DFT results

PET-OMAD-S (machine-learned potential) predicts that ordered RbBr$_{0.25}$Cl$_{0.75}$ in No. 221 has a VRH shear modulus G of 8.01 GPa, a Young's modulus (Voigt–Reuss–Hill average) of 20.48 GPa, a max. Γ phonon freq. (computed cell) of 111.4 cm⁻¹, a mixing energy relative to RbCl and RbBr in the Fm-3m structure of 6.450 meV atom⁻¹, a ν$_{H}$ of 0.278 and a longitudinal wave speed c$_{L}$ in a polycrystal of 2.941 km s⁻¹.

DFT-PBEsol gives OsS$_{2}$ in No. 58 a VRH shear modulus G of 128.4 GPa, a Young's modulus (Voigt–Reuss–Hill average) of 315.1 GPa, a ν$_{H}$ of 0.227, a longitudinal wave speed c$_{L}$ in a polycrystal of 6.267 km s⁻¹, a polycrystalline shear wave velocity of 3.726 km s⁻¹ and an elastic Debye temperature θ$_{D}$ of 495.7 K.

PET-OMAD-S (machine-learned potential) predicts that body-centered cubic Na (P = 4 GPa) has a VRH shear modulus G of 4.55 GPa, a Young's modulus (Voigt–Reuss–Hill average) of 12.69 GPa, an elastic stiffness c11 of 22.26 GPa, an elastic stiffness c12 of 19.34 GPa, an elastic stiffness c44 of 9.26 GPa and a ν$_{H}$ of 0.396. In experiments on Na (Im-3m) at ambient pressure, the shear modulus is 2.53 GPa, the C11 is 7.6 GPa, the C12 is 6.1 GPa (single crystal, 300 K) and the C44 is 4.19 GPa (single crystal, 299 K, low reliability). In experiments on Na (bcc, Im-3m) at ambient pressure, the Young's modulus is 6.8 GPa (298 K) and the Poisson's ratio is 0.34 (298 K, annealed).

DFT-PBEsol gives GaBNP in No. 156 (biaxial ε$_{∥}$ = +3.6%, (0001) plane) a VRH shear modulus G of 107.8 GPa, a Young's modulus (Voigt–Reuss–Hill average) of 252.2 GPa, an elastic stiffness c11 of 276.5 GPa, an elastic stiffness c12 of 37.51 GPa and an elastic stiffness c13 of 35.26 GPa.

PET-OMAD-S (machine-learned potential) gives Y3PbC in Pm-3m a VRH shear modulus G of 63.24 GPa, a Young's modulus (Voigt–Reuss–Hill average) of 149.7 GPa, an elastic stiffness c11 of 180.1 GPa, an elastic stiffness c12 of 28.22 GPa, an elastic stiffness c44 of 55.94 GPa and a ν$_{H}$ of 0.184.

DFT-PBEsol predicts that ZnTe in No. 216 has a VRH shear modulus G of 24.15 GPa, a Young's modulus (Voigt–Reuss–Hill average) of 62.75 GPa, an elastic stiffness c11 of 72.94 GPa, an elastic stiffness c12 of 41.61 GPa and an elastic stiffness c44 of 32.29 GPa. Measurements on ZnTe (F-43m) find a shear modulus of 23.5 GPa, a Young's modulus of 61.1 GPa, a C11 of 71.3 GPa (300 K), a C12 of 40.7 GPa (cubic) and a C44 of 31.1 GPa (cubic, single crystal, 298 K).

PET-OMAD-S (machine-learned potential) gives LiH in Fm-3m a VRH shear modulus G of 37.62 GPa, a Young's modulus (Voigt–Reuss–Hill average) of 84.54 GPa, an elastic stiffness c11 of 87.12 GPa, an elastic stiffness c12 of 12.61 GPa, an elastic stiffness c44 of 37.86 GPa and a ν$_{H}$ of 0.124. When it is measured, the shear modulus is 35.9 GPa (polycrystal, 298 K, 6Li isotope, ultrasound), the Young's modulus is 77.6 GPa (powder, ultrasonic pulse-echo), the C11 is 66.8 GPa (single crystal, 298 K, 7Li isotope, adiabatic), the C12 is 14.85 GPa (single crystal, 298 K, natural Li isotopes, adiabatic), the C44 is 47.2 GPa (0 K, adiabatic, 7Li isotope) and the Poisson's ratio is 0.089 (powder, ultrasonic pulse-echo).

PET-OMAD-S (machine-learned potential) gives B3 BeSe (P = 4 GPa) a VRH shear modulus G of 54.33 GPa, a Young's modulus (Voigt–Reuss–Hill average) of 136.1 GPa, an elastic stiffness c11 of 141.3 GPa, an elastic stiffness c12 of 66.72 GPa, an elastic stiffness c44 of 69.94 GPa and a ν$_{H}$ of 0.252.

PET-OMAD-S (machine-learned potential) predicts that Pt$_{2}$Nb in No. 71 has a VRH shear modulus G of 105.4 GPa, a Young's modulus (Voigt–Reuss–Hill average) of 275.6 GPa, a ν$_{H}$ of 0.307, a longitudinal wave speed c$_{L}$ in a polycrystal of 4.688 km s⁻¹, a polycrystalline shear wave velocity of 2.475 km s⁻¹ and an elastic Debye temperature θ$_{D}$ of 330.2 K.

PET-OMAD-S (machine-learned potential) gives PtCuAl in Imm2 a VRH shear modulus G of 60.93 GPa, a Young's modulus (Voigt–Reuss–Hill average) of 163.6 GPa, a ν$_{H}$ of 0.343, a longitudinal wave speed c$_{L}$ in a polycrystal of 4.638 km s⁻¹, a polycrystalline shear wave velocity of 2.269 km s⁻¹ and an elastic Debye temperature θ$_{D}$ of 319.8 K.

EAM (force field) predicts that Al$_{2}$CuPt in No. 10 (remark: doubtful: it relaxed to a cell whose proportions differ from the given one's by over 8%) has a VRH shear modulus G of 48.42 GPa, a Young's modulus (Voigt–Reuss–Hill average) of 130.7 GPa, a ν$_{H}$ of 0.349, a longitudinal wave speed c$_{L}$ in a polycrystal of 4.802 km s⁻¹, a polycrystalline shear wave velocity of 2.312 km s⁻¹ and an elastic Debye temperature θ$_{D}$ of 318.6 K.

PET-OMAD-S (machine-learned potential) predicts that chalcopyrite CdGeP$_{2}$ in No. 122 has a VRH shear modulus G of 33.31 GPa, a Young's modulus (Voigt–Reuss–Hill average) of 86.52 GPa, an elastic stiffness c11 of 105.2 GPa, an elastic stiffness c12 of 58.14 GPa, an elastic stiffness c13 of 56.24 GPa and an elastic stiffness c33 of 94.17 GPa.

DFT-PBEsol predicts that alpha-AlLiO$_{2}$ (shear strain of +2.25% between the [0001] and [1-100] directions) has a VRH shear modulus G of 107.1 GPa, a Young's modulus (Voigt–Reuss–Hill average) of 258.6 GPa, a strain energy of 0.837 meV atom⁻¹, a shearing stress (τ) of 1.487 GPa and a ν$_{H}$ of 0.208.

DFT-PBEsol predicts that InNaSe$_{2}$ in No. 166 (biaxial ε$_{∥}$ = +2.4%, (0001) plane) has a VRH shear modulus G of 22.50 GPa, a Young's modulus (Voigt–Reuss–Hill average) of 55.95 GPa, an elastic stiffness c11 of 74.81 GPa, an elastic stiffness c12 of 25.98 GPa and an elastic stiffness c13 of 19.81 GPa.

DFT-PBEsol predicts that Zn$_{4}$TeO$_{3}$ in No. 215 has a VRH shear modulus G of 27.53 GPa, a Young's modulus (Voigt–Reuss–Hill average) of 75.79 GPa, a max. Γ phonon freq. (computed cell) of 389.2 cm⁻¹, a mixing energy relative to ZnTe and ZnO in the F-43m structure of 251.9 meV atom⁻¹, a ν$_{H}$ of 0.377 and a longitudinal wave speed c$_{L}$ in a polycrystal of 4.798 km s⁻¹.

PET-OMAD-S (machine-learned potential) predicts that ordered Cd$_{0.5}$Mg$_{0.5}$S in No. 160 has a VRH shear modulus G of 16.90 GPa, a Young's modulus (Voigt–Reuss–Hill average) of 46.21 GPa, an elastic stiffness c11 of 85.90 GPa, an elastic stiffness c12 of 46.85 GPa, an elastic stiffness c13 of 41.16 GPa and an elastic stiffness c33 of 90.84 GPa.

DFT-PBEsol gives halite (NaCl) a VRH shear modulus G of 15.45 GPa, a Young's modulus (Voigt–Reuss–Hill average) of 38.89 GPa, an elastic stiffness c11 of 56.83 GPa, an elastic stiffness c12 of 11.84 GPa and an elastic stiffness c44 of 11.97 GPa. In the lab, it shows a shear modulus of 14.76 GPa (rock salt, 300 K, Hill average from single-crystal constants, ultrasonic pulse), a Young's modulus of 39.96 GPa, a C11 of 49.47 GPa (cubic, single crystal, 298 K), a C12 of 12.8 GPa (halite, single crystal, 298 K) and a C44 of 12.8 GPa (halite, single crystal, 298 K).

DFT-r2SCAN predicts that RbO$_{3}$I in No. 160 has a VRH shear modulus G of 17.30 GPa, a Young's modulus (Voigt–Reuss–Hill average) of 42.92 GPa, an elastic stiffness c11 of 53.89 GPa, an elastic stiffness c12 of 17.89 GPa and an elastic stiffness c13 of 16.89 GPa.

PET-MAD-S 1.6 (machine-learned potential) gives TaHfC2 in P4/mmm a VRH shear modulus G of 158.6 GPa, a Young's modulus (Voigt–Reuss–Hill average) of 390.2 GPa, an elastic stiffness c11 of 442.0 GPa, an elastic stiffness c12 of 205.2 GPa, an elastic stiffness c13 of 75.98 GPa and an elastic stiffness c33 of 570.5 GPa. Experiment gives TaHfC2 (alloy, Fm-3m) a Young's modulus of 523.8 GPa.

PET-OMAD-S (machine-learned potential) gives B2 AlRh in No. 221 (P = 3 GPa) a VRH shear modulus G of 104.8 GPa, a Young's modulus (Voigt–Reuss–Hill average) of 268.3 GPa, an elastic stiffness c11 of 318.8 GPa, an elastic stiffness c12 of 146.5 GPa, an elastic stiffness c44 of 119.3 GPa and a ν$_{H}$ of 0.281.

PET-OMAD-S (machine-learned potential) predicts that Ag3Pt in Pm-3m has a VRH shear modulus G of 43.09 GPa, a Young's modulus (Voigt–Reuss–Hill average) of 117.6 GPa, a max. Γ phonon freq. (computed cell) of 187.4 cm⁻¹, a mixing enthalpy (reference states: Pt and Ag, both in space group Fm-3m) of 22.27 meV atom⁻¹, a ν$_{H}$ of 0.364 and a longitudinal wave speed c$_{L}$ in a polycrystal of 3.882 km s⁻¹.

PET-OMAD-S (machine-learned potential) gives ScOs2 in P63/mmc a VRH shear modulus G of 66.72 GPa, a Young's modulus (Voigt–Reuss–Hill average) of 183.1 GPa, an elastic stiffness c11 of 342.6 GPa, an elastic stiffness c12 of 191.2 GPa, an elastic stiffness c13 of 191.2 GPa and an elastic stiffness c33 of 313.6 GPa.

DFT-PBEsol predicts that galena (PbS) has a VRH shear modulus G of 32.99 GPa, a Young's modulus (Voigt–Reuss–Hill average) of 83.64 GPa, an elastic stiffness c11 of 148.6 GPa, an elastic stiffness c12 of 15.69 GPa, an elastic stiffness c44 of 19.79 GPa and a max. Γ phonon freq. (computed cell) of 114.7 cm⁻¹. In the lab, PbS (Fm-3m) shows a shear modulus of 33 GPa (cubic, 293 K, polycrystal average from single-crystal data), a Young's modulus of 83.3 GPa (galena), a C11 of 127 GPa (galena, single crystal, 298 K), a C12 of 28.9 GPa (galena, 298 K) and a C44 of 25 GPa (galena, single crystal, 298 K).

DFT-PBEsol gives NaCl-type BaSe (P = 1 GPa) a VRH shear modulus G of 24.07 GPa, a Young's modulus (Voigt–Reuss–Hill average) of 61.23 GPa, an elastic stiffness c11 of 105.9 GPa, an elastic stiffness c12 of 14.16 GPa and an elastic stiffness c44 of 15.16 GPa.

DFT-r2SCAN predicts that α-CsCl has a VRH shear modulus G of 11.18 GPa, a Young's modulus (Voigt–Reuss–Hill average) of 27.97 GPa, an elastic stiffness c11 of 37.49 GPa, an elastic stiffness c12 of 9.35 GPa and an elastic stiffness c44 of 9.58 GPa. In the lab, it shows a shear modulus of 9.91 GPa (CsCl structure, polycrystal, 298 K, Voigt-Reuss-Hill average of single-crystal constants, from single-crystal elastic constants), a Young's modulus of 25 GPa, a C11 of 36.8 GPa (CsCl structure, 298 K, adiabatic), a C12 of 8.82 GPa (CsCl type, single crystal, 298 K) and a C44 of 8.04 GPa (CsCl type, single crystal, 298 K).

PET-OMAD-S (machine-learned potential) gives CdHgS2 in P-4m2 a VRH shear modulus G of 15.75 GPa, a Young's modulus (Voigt–Reuss–Hill average) of 43.41 GPa, a max. Γ phonon freq. (computed cell) of 277.0 cm⁻¹, a mixing energy relative to HgS and CdS in the F-43m structure of 2.903 meV atom⁻¹, a ν$_{H}$ of 0.378 and a longitudinal wave speed c$_{L}$ in a polycrystal of 3.583 km s⁻¹.

DFT-PBE gives LiI in No. 225 a VRH shear modulus G of 12.41 GPa, a Young's modulus (Voigt–Reuss–Hill average) of 30.78 GPa, an elastic stiffness c11 of 33.14 GPa, an elastic stiffness c12 of 13.09 GPa and an elastic stiffness c44 of 14.31 GPa. Measurements on it find a shear modulus of 10.89 GPa (rock salt, single crystal, 295 K, Hill average of single-crystal constants, ultrasonic pulse), a Young's modulus of 27.45 GPa (NaCl structure, polycrystal, 298 K, Voigt-Reuss-Hill average of single-crystal constants, from single-crystal elastic constants), a C11 of 28.5 GPa (300 K), a C12 of 14.21 GPa (NaCl type, single crystal, 295 K) and a C44 of 13.5 GPa (single crystal, 298 K).

MACE-MPA-0 (machine-learned potential) predicts that ZnCSe$_{3}$ in No. 167 has a VRH shear modulus G of 11.17 GPa, a Young's modulus (Voigt–Reuss–Hill average) of 30.58 GPa, an elastic stiffness c11 of 65.02 GPa, an elastic stiffness c12 of 39.62 GPa, an elastic stiffness c13 of 26.39 GPa and an elastic stiffness c33 of 46.58 GPa.

PET-OMAD-S (machine-learned potential) gives Zr$_{2}$MoC$_{2}$N in No. 156 a VRH shear modulus G of 147.5 GPa, a Young's modulus (Voigt–Reuss–Hill average) of 371.1 GPa, an elastic stiffness c11 of 442.1 GPa, an elastic stiffness c12 of 153.8 GPa, an elastic stiffness c13 of 175.3 GPa and an elastic stiffness c33 of 410.6 GPa.

PET-OMAD-S (machine-learned potential) predicts that fcc Ag (P = 6 GPa) has a VRH shear modulus G of 48.14 GPa, a Young's modulus (Voigt–Reuss–Hill average) of 129.3 GPa, an elastic stiffness c11 of 177.5 GPa, an elastic stiffness c12 of 117.7 GPa, an elastic stiffness c44 of 66.26 GPa and a ν$_{H}$ of 0.343. Experimentally, Ag (Fm-3m) at ambient pressure has a shear modulus of 30 GPa (polycrystal, annealed, commercial purity), a C11 of 124 GPa (single crystal, 300 K) and a Poisson's ratio of 0.37 (polycrystal, 295 K). Experimentally, Ag (fcc, Fm-3m) at ambient pressure has a Young's modulus of 75.8 GPa (average), a C12 of 94 GPa (single crystal) and a C44 of 46 GPa (single crystal).

PET-OMAD-S (machine-learned potential) predicts that ScAl3N4 in Cm has a VRH shear modulus G of 77.70 GPa, a Young's modulus (Voigt–Reuss–Hill average) of 203.1 GPa, a max. Γ phonon freq. (computed cell) of 729.7 cm⁻¹, a ν$_{H}$ of 0.307, a longitudinal wave speed c$_{L}$ in a polycrystal of 9.151 km s⁻¹ and a polycrystalline shear wave velocity of 4.830 km s⁻¹.

PET-OMAD-S (machine-learned potential) predicts that Ti$_{2}$ScB$_{6}$ in No. 166 has a VRH shear modulus G of 223.6 GPa, a Young's modulus (Voigt–Reuss–Hill average) of 490.4 GPa, a max. Γ phonon freq. (computed cell) of 880.3 cm⁻¹, a mixing energy relative to TiB$_{2}$ and ScB$_{2}$ in the P6/mmm structure of -1.095 meV atom⁻¹, a ν$_{H}$ of 0.097 and a longitudinal wave speed c$_{L}$ in a polycrystal of 10.79 km s⁻¹.